First-principles data

- monoclinic Na₂Zn(PO₄)(OH) (P2₁/c, #14), start: r²SCAN: G0W0@r2SCAN smallest vertical quasi-particle gap at the G₀W₀ level with an r²SCAN reference 7.28 eV, difference between the direct and fundamental band gaps (G0W0 from r2SCAN) 0.04 eV
- orthorhombic La₃GaOS₅ (Pnma, #62): HSEsol calculated lowest direct bandgap 1.85 eV, calculated band gap with SOC 1.84 eV, D_calc 5.20 g/cm3, formation energy with respect to competing phases -12 meV/atom [experimental value: band gap 2.3 eV (diffuse reflectance)]
- tetragonal Cu₂InGaTe₄ (I4̄, #82): HSE06 with spin-orbit coupling HSE06 band-gap energy (SOC included) 0.96 eV, split-off energy Δ0 at the valence-band maximum in HSE06 0.746 eV, HSE06 spin splitting at the valence band maximum 0.000 meV, VBM k-linear spin-splitting strength (HSE06+SOC) 0.09 eV Å, HSE06 Rashba fraction of the VBM spin texture 0.00 %, HSE06 spin-splitting energy ΔE at the CBM 0.000 meV [experimental value: Cu2InGaTe4 (alloy, I-42d): band gap 1.27 eV (film, optical absorption)]
- trigonal Gd₃AsS₂ (P3̄m1, #164): DFT (r2SCAN) D_calc 7.33 g/cm3, formation energy with respect to competing phases 6 meV/atom, cohesive energy of the solid 5.58 eV per atom, D(EF) 0.38 per eV per atom